DFT (r2SCAN) predicts that rock-salt MnN (space group Fm-3m) has a bulk modulus of 204 GPa. When MnN (I4/mmm) is measured, the bulk modulus is 173 GPa (powder, X-ray diffraction in a diamond anvil cell).

DFT (r2SCAN) predicts that the bismuth cadmium oxide Bi4CdO8 (space group P-1, No. 2) has a bulk modulus of 66 GPa.

DFT (r2SCAN) predicts that intermetallic MgCuAg2 (space group I4/mmm, No. 139) has a bulk modulus of 95 GPa.

DFT (r2SCAN) predicts that the barium palladium arsenide Ba3PdAs2 (space group Pnma, No. 62) has a bulk modulus of 36 GPa.

DFT (r2SCAN) predicts that the lithium gadolinium arsenide Li3GdAs2 (space group P-3m1, No. 164) has a bulk modulus of 57 GPa.

DFT (r2SCAN) gives intermetallic Hf3Zr2Ni2 (space group C2/m, No. 12) a bulk modulus of 124 GPa.

DFT (r2SCAN) gives the lead manganese tin telluride Pb7MnSn8Te16 (space group Cm, No. 8) a bulk modulus of 32 GPa.

DFT (r2SCAN) gives the copper magnesium tin selenide Cu2MgSnSe4 (space group Pmn2_1, No. 31) a bulk modulus of 59 GPa.

DFT (r2SCAN) gives intermetallic Sc8WIn23 (space group P4/mmm, No. 123) a bulk modulus of 70 GPa.

DFT (r2SCAN) gives skutterudite CoAs3 (space group Im-3, No. 204) a bulk modulus of 124 GPa. Measurements on it find a bulk modulus of 101 GPa (skutterudite).

DFT (r2SCAN) gives Y3PdGe3 (space group C2/m) a bulk modulus of 93 GPa.

r²SCAN+U gives LiFeGe2O6 (space group C2/c) a bulk modulus of 92 GPa.